Computed values

Cs6OBr4 (R-3c, rhombohedral) / r²SCAN / average volume per atom: 43.5 Å3/atom
PbGeS3 (P21/c, monoclinic) / rev-vdW-DF2 / average volume per atom: 24.9 Å3/atom
Nb (Im-3m) / AM05 / average volume per atom: 17.4 Å3/atom [measured: volume 18.07 Å³/atom (diffraction)]
HfSeS (Cm, monoclinic) / r2SCAN+D3(BJ) / average volume per atom: 23.8 Å3/atom